crystal, space group, system, theory, remark, result, measured
Nb₅Te₄, "I4/m, no. 87", -, "r2SCAN, from the Fermi surface", -, mean plasma energy ħω_p 2.77 eV, -
AlSbO4, P-421m, -, r2SCAN+D4, -, density 5.80 g/cm³; formation energy with respect to competing phases -106 meV per atom, -
RaGa₂H, "P3m1, no. 156", -, r2SCAN+rVV10, -, site magnetic moment (max.) 0.16 Bohr magnetons; saturation magnetic polarisation Js 0.00 T; modulus of the electron spin polarization P(EF) 0.0 %; energy of the lowest non-ferromagnetic order relative to the ferromagnetic state -23 meV per magnetic atom, -
stephanite (Ag₅SbS₄), -, -, r²SCAN, -, magnetic moment per atom 0.00 Bohr magnetons per atom, -
Ni4Be3Si3, P3m1, -, "a learned potential, on a structure that the potential relaxed and DFT didn't", -, "V_MLIP (MLIP-relaxed geometry, not DFT-relaxed) 11.00 Å^3/atom; formation energy from a machine-learning potential on its own relaxed structure without DFT relaxation -0.384 eV per atom; machine-learned force field energy above the hull of competing phases (MLFF-optimised geometry, not optimised by DFT) 56 meV per atom", -
Hg₂TaOF₅, "Amm2, no. 38", -, r2SCAN+D4, -, density 6.89 g/cm³; formation energy with respect to competing phases 10 meV per atom, -
RaAc2Te3S3, Pmmn, -, r2SCAN+rVV10, -, "minimum principal-axis plasma energy ħω_p,min 0.11 eV; integrated solar absorptance A_sol of an optically flat surface 43 %; localised surface plasmon Q factor (−ε1/ε2) for 1064 nm light 6.60; R(1064 nm) 70 %; T_vis (daylight, 10 nm thick film) 89 %; 1064 nm reflectivity contrast between light polarizations 75 points", -
BiMnO3, R3c, -, r2SCAN+rVV10, -, mean atomic volume 12.1 Å^3/atom, -
Li₄ScTeBr₅, "C2/m, no. 12", -, HSE06, -, heat of formation -1.61 eV per atom, -
LiCl, P63/mmc, -, time-dependent r2SCAN, -, energy loss at the strongest EEL peak by time-dependent density functional theory 20.5 eV, -
NbSeCl₃, "P2/c, no. 13", -, HSE06, -, computed minimum direct band gap 1.96 eV, -
BaHg2As2, I4/mmm, -, r²SCAN, -, "highest Γ-point phonon frequency without LO–TO splitting 106 cm^-1; lowest optic-mode frequency ω_opt,min 45 cm^-1; frequency ω for in-phase motion of barium and its periodic copies 59 cm^-1", -
V₅NiGe₂, "I4/mcm, no. 140", -, r²SCAN, -, heat of formation -0.35 eV per atom, -
Na₄O(NO₂)₂, "Fmmm, no. 69", -, HSE06, -, computed band gap 2.11 eV, -
Na₂Ca(CO₃)₂, "R3̄, no. 148", temperature: 300, Boltzmann equation in r2SCAN, -, isotropic average of the lattice thermal conductivity at 300 K at the r2SCAN level 1.77 W/(m·K), -
KAuTe, "Pmma, no. 51", "gap: HSE06, wavelength: 589, thickness: 500", "an independent-particle absorption spectrum (r2SCAN+rVV10, shifted to HSE06's gap)", on HSE06's gap, α(589 nm) 0.00 per μm; theoretical maximum solar cell efficiency for a film 500 nm thick 2.6 %; optical constant n at 589 nm 2.65; birefringence value (Δn) at λ = 589 nm 0.974, -
Hg₄ScF₅, "Cmmm, no. 65", -, rev-vdW-DF2, -, heat of formation -2.09 eV per atom, -
KLiSiF₆, "F4̄3m, no. 216", -, r²SCAN, -, high-frequency relative permittivity 1.90, -
CaMn2P2, P-3m1, -, HSE06+D3, -, site magnetic moment (max.) 4.13 Bohr magnetons; saturation magnetic polarisation Js 0.00 T, "ordered moment = 4.2 μB (for Mn, give or take 0.5, at a low temperature, by neutron diffraction, on a single crystal)"
K2ReH9, P-62m, -, r²SCAN, -, total (electronic + ionic) dielectric constant 6.9, -
BaAuHSe, "R3m, no. 160", -, HSE06, -, heat of formation -0.96 eV per atom, -
LiNbN₂, "P6₃/mmc, no. 194", -, r²SCAN, -, m*e along the lightest axis 0.56 m_e; heaviest principal electron mass 0.57 m_e; electron density-of-states effective mass 1.24 m_e; energy separation to the next conduction band at the CBM 0.77 eV; minimum CB to CB+1 separation ΔE_min around the CBM 0.61 eV; smallest principal effective mass of holes 0.46 m_e, -
RbVB₂O₆, "Cc, no. 9", -, r²SCAN, -, heat of formation -2.54 eV per atom, -
AcSnGe, Cmcm, -, PBEsol, -, ρ(300 K) 51.3 μΩ·cm, -
Pt₂CuAg, "R3̄m, no. 166", -, r²SCAN, -, density 15.73 g/cm³; formation energy with respect to competing phases 2 meV per atom; cohesive energy (E_coh) 4.66 eV per atom; DOS at EF 0.38 per eV per atom, -
potassium nitrate, "P6₃mc, no. 186", -, r²SCAN, -, total (electronic + ionic) dielectric constant 4.3, "KNO3 (Pnma): static permittivity = 4.37 (powder, 293 K, radio-frequency dielectric measurement)"
orthorhombic lithium magnesium nitride, -, -, r²SCAN, -, computed minimum direct band gap 2.96 eV, "LiMgN (alloy, Fm-3m): band gap = 3.3 eV"
ordered Ba₂Cd₀.₅Zn₀.₅As₂, "I222, no. 23", -, r2SCAN+rVV10, -, density 5.45 g/cm³; formation energy with respect to competing phases 25 meV per atom; cohesive energy (E_coh) 3.56 eV per atom, -
LiYSe₂, "P3m1, no. 156", -, r2SCAN+rVV10, -, density 4.44 g/cm³; formation energy with respect to competing phases 22 meV per atom; cohesive energy (E_coh) 4.78 eV per atom, -
Na₃ReO₂N₂, "Fmm2, no. 42", -, the Bethe-Salpeter equation (on r2SCAN's bands), -, S1 exciton binding energy (BSE) 2.356 eV; energy of the first bright exciton relative to the lowest singlet exciton 0.000 meV; total oscillator strength f_tot of the first bright exciton 0.17 per nm³; exciton singlet–triplet splitting 483.5 meV, -
Li3Ag3H2, R-3m, -, "r2SCAN, for the best-conducting or the mean polarisation", -, energy ħω_pl of the lowest plasma resonance (highest-conductivity or mean polarisation) 3.20 eV, -
gold(III) phosphate, "Ibam, no. 72", -, HSE06, -, computed band gap 2.29 eV, -